Computed values

GW (G₀W₀@r2SCAN) run on CdZnSSe (No. 115) finished: calculated smallest direct gap = 2.188 eV [expt.: Cd0.5Zn0.5S0.5Se0.5 (wurtzite, P63mc): band gap = 2.43 eV (film, 300 K, optical transmission)]